Computed values

* Cd3S2Te3Zn2 in No. 44: HSE06 V/N 29 Å3/atom
* InP: r2SCAN V/N 26 Å3/atom; vs measured: volume = 25.41 Å³/atom (diffraction)
* ordered Ga0.5Al0.5As in No. 8: SevenNet-0 (machine-learned potential) V/N 24 Å3/atom
* SiSr2Zn in No. 38: LDA V/N 28 Å3/atom
* Al5Rh3 in No. 99: r2SCAN+SOC V/N 15 Å3/atom
* Al5P3Se3 in Pmm2: LDA V/N 22 Å3/atom
* SrSn2Te3 in P-3m1: MS0 V/N 34 Å3/atom
* Al2CoFe in No. 225: r2SCAN V/N 11 Å3/atom
* CSi6Sn in No. 6, (100) in-plane biaxial strain of -1.5%: WC V/N 18 Å3/atom
* Cd2S2Te3Zn3 in No. 8: Stillinger-Weber (force field) V/N 27 Å3/atom
* Br2I2InPbTl in No. 8: r2SCANh V/N 39 Å3/atom
* Cl3IMgRb2 in No. 71: r2SCAN V/N 34 Å3/atom
* RbK3Zn2Se4 in Cm: r2SCAN0+SOC V/N 30 Å3/atom
* Ta2Nb2CN in P3m1, -1% biaxial strain in the (11-20) plane: PBEsol V/N 13 Å3/atom
* CdIn2O6Si in No. 146: r2SCAN V/N 11 Å3/atom
* CeNiAs in P63/mmc: PBEsol+U V/N 19 Å3/atom